First-principles data

According to MS-PBEl, Li7Cu (Pmmm) (remark: doubtful: it includes the strain energy of another functional's geometry) has an energy difference ΔE with respect to the Cmmm phase of 6.90 meV atom⁻¹.

At the r²SCAN+rVV10 level, ordered PdSi1.5Ge0.5 (Pn-3m) shows a computed Eg of 0.0 eV.

At the vdW-DF2 level, hexagonal close-packed lutetium (+1.5% uniaxial strain along [11-20], other dimensions held) shows a computed Eg of 0.0 eV. When unstrained Lu (P63/mmc) is measured, the band gap is 0 eV (a metal, no gap).

According to MACE-MPA-0 (machine-learned potential), Y4Ni3Pt (P4/mmm) has a GH of 30.11 GPa, an E_VRH of 81.03 GPa, a C11 of 126.1 GPa, a C12 of 74.37 GPa, a C13 of 61.90 GPa and a C33 of 139.1 GPa.

According to hybrid DFT (HSE06), Co2Ni3Pt5Cu6 (P1) (P1 order with 62% unlike pairs) has a density of states N(E) averaged over approximately EF ± 0.4 eV of 0.306 states/eV per atom, a spin polarisation of the electronic states near the Fermi level of -15.41 % and a largest atomic spin magnetic moment of 2.357 Bohr magnetons.

At the SCAN+rVV10 level, Sc3PtGa5 (P-62m) shows a volume per atom of 17 Å^3/atom.

According to vdW-DF-C09, AuGaGeSe4 (I-4) has a lowest zone-center optical phonon frequency (negative if imaginary) of 40.67 cm⁻¹.

At the MACE-MPA-0 (machine-learned potential) level, RuCo2NiRhAl5 (Amm2) shows a GH of 104.4 GPa, an E_VRH of 264.9 GPa, a Voigt-Reuss-Hill Poisson ratio ν_VRH of 0.269, a polycrystalline longitudinal sound velocity of 6.957 km s⁻¹, a vt (polycrystal) of 3.913 km s⁻¹ and a Debye temperature from elastic constants of 557.8 K.

At the DFT (r2SCAN) level, ordered GaTe0.5Se0.5 (P-3m1) shows a computed minimum vertical band gap of 0.975 eV. Experimentally, GaTe0.5Se0.5 (alloy, monoclinic, C2/m) has a band gap of 1.8 eV (nanostructure, photoluminescence).

At the GW (G₀W₀@PBE) level, ordered Mg0.5Cd0.5Se (P3m1) shows a computed Eg of 2.4 eV.

According to DFT-PBEsol, PtCuPS2 (Cmc21) (remark: without LO-TO splitting) has a highest Γ-point phonon frequency of 471 cm⁻¹.

According to DFT-PBEsol, Y3PS2 (C2/c) has a computed Eg of 0.0 eV.

At the WC level, cesium hexafluoroscandate (Fm-3m) shows a volume per atom of 22 Å^3/atom.

At the SG4 level, ordered Si0.5Sn0.5 (P4122) shows a volume per atom of 26 Å^3/atom.

At the DFT-PBEsol level, Ta3V2Mo4 (P-3m1) shows a volume per atom of 15 Å^3/atom.

At the TASK level, KMnBiCl6 (P312) shows a computed Eg of 4.4 eV.

According to PBEsol+SOC, UPdSb (P63/mmc) (remark: doubtful: this method may have relaxed the cell to another structure than the given one) has a density of states N(E) averaged over approximately EF ± 0.2 eV of 1.633 states/eV per atom.

At the DD-r²SCANH level, SrCa3O4 (Pm-3m) shows a computed Eg of 6.2 eV.

According to DFT (LDA), W3ReO12 (I4mm) has a density of states N(E) averaged over approximately EF ± 0.4 eV of 0.124 states/eV per atom.

At the DFT-PBEsol level, Hf8NiPd (P4/mmm) (+1% uniaxial strain along [110]) shows a density of states N(E) averaged over approximately EF ± 0.2 eV of 1.012 states/eV per atom, an elastic strain energy of 0.665 meV atom⁻¹ and a uniaxial stress σ (positive in tension) of 1.070 GPa.

According to DFT (LDA), SOI2 (P21/m) (remark: doubtful) has a bulk modulus K of 26 GPa.

According to DFT (LDA), HfPd2In (P4/mmm) (+0.75% uniaxial strain along [100]) has a volume per atom of 17 Å^3/atom.

At the SevenNet-l3i5+D3(BJ) (machine-learned potential) level, delafossite copper indium oxide shows a lowest zone-center optical phonon frequency (negative if imaginary) of 120.3 cm⁻¹.

According to rev-vdW-DF2, Pd5Cu3 (P63/mcm) (remark: doubtful: it includes the strain energy of another functional's geometry) has a ΔEf of 0.1 eV/atom.